Calculated properties

Crystal & Symmetry & Case & experiment & Functional & Remark & Result \\
\hline
Ru$_{4}$CuAl$_{5}$ & P4/mmm & +3% uniaxial strain along [100] & - & TASK & - & density of states within about 0.2 eV of the Fermi level 0.521 states/eV per atom \\
Ti3MoN4 & R-3m & +2% biaxial strain in the (0001) plane & - & MACE-MPA-0 (machine-learned potential) & - & energy relative to the unstrained cell 8.066 meV/atom; mean in-plane stress, positive in tension 6.552 GPa \\
Cr$_{7}$Ir & P4/mmm & - & - & SevenNet-0 (machine-learned potential) & - & shear modulus (Hill average) 31.55 GPa; Young's modulus (Hill average) 90.56 GPa; elastic constant C11 276.9 GPa; elastic constant C12 239.3 GPa; elastic constant C13 194.8 GPa; elastic constant C33 288.1 GPa \\
ScNiGa & P$\bar{6}$2m & +1.5% uniaxial strain along [1-100] & - & GGA-PBEsol & doubtful & density of states within about 0.2 eV of the Fermi level 0.744 states/eV per atom; energy relative to the unstrained cell 1.328 meV/atom \\
ZrRu$_{7}$ & Fm$\bar{3}$m & - & - & PET-OMat-S (machine-learned potential) & - & shear modulus (Hill average) 117.4 GPa; Young's modulus (Hill average) 306.4 GPa; elastic constant C11 357.7 GPa; elastic constant C12 213.9 GPa; elastic constant C44 163.0 GPa; Poisson's ratio (Hill average) 0.305 \\
In$_{2}$BAl$_{2}$P$_{5}$ & I$\bar{4}$m2 & - & - & r2SCAN meta-GGA & - & density 3.639 g/cm³; mean distance to the nearest neighbour 2.326 Å; lattice constant a 3.815 Å; lattice constant c 28.17 Å; mean distance from the B site to its 4 nearest neighbours 2.168 Å \\
NiSc & Pm$\bar{3}$m & - & - & HISS & - & density of states within about 0.2 eV of the Fermi level 0.455 states/eV per atom; mean Fermi velocity 8.892 10⁵ m/s \\
Ca$_{2}$MnMoO$_{6}$ & I4/m & - & - & AM05+SOC & doubtful & theoretical band gap 0.00 eV \\
ordered Mg$_{1.5}$Zn$_{0.5}$PbS$_{2}$Se & P1 & +1.5% biaxial strain in the (001) plane, other dimensions held & - & r2SCAN meta-GGA & - & hole mass (harmonic mean over directions) 1.431 m_e; energy relative to the unstrained cell 3.673 meV/atom; mean in-plane stress, positive in tension 1.518 GPa \\
BaVAs2O8 & C2/m & +1% biaxial strain in the (001) plane, other dimensions held & - & GGA-PBEsol & - & net magnetic moment 0.08 μB/atom \\
tetragonal UPd2Si2 & I4/mmm, tetragonal & biaxially strained by +3.6% in the (001) plane & - & MACE-MPA-0 (machine-learned potential) & - & energy relative to the unstrained cell 17.04 meV/atom; mean in-plane stress, positive in tension 4.163 GPa \\
C$_{12}$H$_{10}$Cl$_{2}$ZnN$_{2}$O$_{4}$ & P$\bar{1}$ & +1.5% uniaxial strain along [100] & - & r2SCAN+D3(BJ) & - & mean electron effective mass 2.73 m_e \\
Sc$_{5}$RuPd$_{4}$ & P4/mmm & - & - & GGA-PBEsol & without LO-TO splitting & highest zone-center phonon frequency 308 cm-1 \\
Co5Cu2 & Immm & - & - & r2SCAN meta-GGA & - & density of states within about 0.2 eV of the Fermi level 0.733 states/eV per atom; spin polarisation near the Fermi level -62.53 %; largest spin moment on one atom 1.947 μB \\
La$_{2}$Al$_{2}$Pb$_{3}$Ge & P3m1 & +0.8% uniaxial strain along [11-20] & - & WC & - & density of states within about 0.2 eV of the Fermi level 0.539 states/eV per atom \\
Co$_{2}$FeSi & P4/mmm & - & Co2FeSi (L2_1 full Heusler, Fm-3m): ordered moment = 2.6 μB (for Fe, 300 K, XMCD at L2) & PBEsol+SOC & - & density of states within about 0.4 eV of the Fermi level 0.703 states/eV per atom; largest spin moment on one atom 2.662 μB; largest orbital moment on one atom, in size 0.052 μB; energy relative to the Fm-3m order 55.51 meV/atom \\
Bi$_{3}$S$_{4}$ & R$\bar{3}$m & +0.8% biaxial strain in the (0001) plane & - & vdW-DF-cx & - & density of states within about 0.2 eV of the Fermi level 0.335 states/eV per atom \\
C$_{8}$H$_{12}$S$_{4}$ & P$\bar{1}$ & - & - & rVV10 & - & shear modulus (Hill average) 5.57 GPa; Young's modulus (Hill average) 14.50 GPa; Poisson's ratio (Hill average) 0.301 \\
ZrTi$_{2}$S & Cmcm & - & - & BEEF-vdW & - & density of states within about 0.2 eV of the Fermi level 0.722 states/eV per atom \\
Lu2OIBr & C2/m, #12 & - & - & r2SCAN+D3(BJ) & - & formation energy -2.40 eV/atom \\
K2ScRuO6 & Fm-3m, #225 & - & - & MACE-MPA-0 (machine-learned potential) & - & shear modulus (Hill average) 65.06 GPa; Young's modulus (Hill average) 166.0 GPa; elastic constant C11 238.7 GPa; elastic constant C12 65.69 GPa; elastic constant C44 53.70 GPa; Poisson's ratio (Hill average) 0.276 \\
SrAg3Ga2 & P6/mmm & - & - & HSE06 hybrid DFT & - & theoretical band gap 0.00 eV \\
Fe2CoMn3 & P2/m & at 8 GPa & - & GGA-PBEsol & - & volume 9.9 Å³/atom \\
ScAgZn$_{4}$ & P6$_{3}$mc & - & - & GGA-PBEsol & - & elastic constant C33 156.5 GPa; elastic constant C44 29.40 GPa; Poisson's ratio (Hill average) 0.395; longitudinal speed of sound in a polycrystal 4.155 km/s; transverse speed of sound in a polycrystal 1.728 km/s; elastic Debye temperature 233.9 K \\
VRuGa & P63/mmc & - & - & GGA-PBEsol & without LO-TO splitting & highest zone-center phonon frequency 277 cm-1 \\
carbonyl sulfide (COS) & R3m & -1% biaxial strain in the (10-10) plane & - & HSE06+D3 & doubtful & mean electron effective mass 1.42 m_e \\
Sr$_{2}$SbI & R$\bar{3}$m & - & - & GGA-PBEsol & - & lowest optical phonon at the zone centre (negative if imaginary) 53.07 cm⁻¹ \\
ZrMnO4 & P21/c & - & - & r2SCAN meta-GGA & doubtful & mean electron effective mass 0.66 m_e \\
YScGe & I4/mmm & on the lattice of YNbGe & - & SCAN & - & theoretical band gap 0.00 eV \\
AlTeS & P21/c & - & - & GGA-PBEsol & doubtful & density of states within about 0.4 eV of the Fermi level 0.212 states/eV per atom \\
MgIn2Se4 & I-4 & - & - & r2SCAN meta-GGA & - & formation energy -0.93 eV/atom \\
TlIF$_{6}$ & R$\bar{3}$m & on the lattice of CsIF6 & - & DFT-LDA & - & hole mass (harmonic mean over directions) 3.755 m_e \\